Simulation summary

| compound | symmetry | system | observed | theory | remark | result |
|---|---|---|---|---|---|---|
| Sc4Au3Ge (10-10) | R-3m | 6.8 Å thick | - | PBEsol | - | mean density of states in a window of roughly ±0.2 eV centred on E_F 0.796 states/eV per atom |
| Pt4PdCu4 | I4/mmm | (100) surface, 8.0 Å film | - | HSE06 | - | work function Φ 4.9 eV |
| Sc4PtPd2Zn | C2/m | - | - | r2SCAN | - | mean atomic volume 18 Å³ per atom |
| MoTe2 | P-6m2 | sheet, 1 layer | MoTe2 (P63/mmc): electron affinity 4.14 eV (film, 5.6 nm, UPS valence edge combined with the Tauc gap) | TASK | - | conduction band minimum below the vacuum level 3.6 eV |
| Hf2VZn | P4/mmm | - | - | r2SCAN | - | mean atomic volume 18 Å³ per atom |
| Ir5Rh4 | I4/mmm | - | - | HISS | - | mean density of states in a window of roughly ±0.2 eV centred on E_F 0.689 states/eV per atom |
| Ti2CuSn | P4/mmm | - | - | HSE06 | - | mean density of states in a window of roughly ±0.4 eV centred on E_F 0.697 states/eV per atom |
| HfTe2Cl2 | C2/m | - | - | r²SCAN+D3(BJ) | - | power reflection coefficient at 589 nm 29.14 %; refractive index at 589 nm 2.289; extinction coefficient κ (λ = 589 nm) 1.450; refractive index at 193 nm 1.901; extinction coefficient κ (λ = 193 nm) 1.207 |
| Fe2CoGe | F-43m | Ni substituting for Fe (next to 4 Co and 4 Fe), 1 in 16 | - | r2SCAN | - | ΔE_sub 0.4 eV |
| Ti3MoRuCo | P4mm | neutral vacancy on the Ti sublattice (next to 4 Co, 4 Ru and 6 Ti), 24 atoms per supercell, pure elements as reference | - | WC | doubtful: it includes the strain energy of another functional's geometry | formation energy E_f 4.1 eV |
| SrPdP | I4_1md | B at the P position, 1/10 substitution | - | r2SCAN | - | lattice parameter a 4.264 Å; c-axis length 14.19 Å; mean distance between the dopant and its 3 nearest neighbours 2.081 Å; ΔV_atom/V_atom -0.801 % |
| Ti3GaN | P4/mbm | - | - | PBEsol | - | elastic modulus C33 243.6 GPa; elastic modulus C44 41.45 GPa; Poisson's ratio (Hill) 0.344; longitudinal sound velocity v_l (polycrystalline) 6.805 km s⁻¹; isotropic aggregate V_S 3.320 km s⁻¹; Debye temperature (elastic) 467.7 K |